DFT results

Compound  Space group  Functional  Bulk modulus [GPa]  lab value
Ag  -  GFN1-xTB (tight binding)  112  bulk modulus 104 GPa (single crystal, 300 K, ultrasonic pulse-echo)
YF3  Pm-3m  r2SCAN+SOC  78  -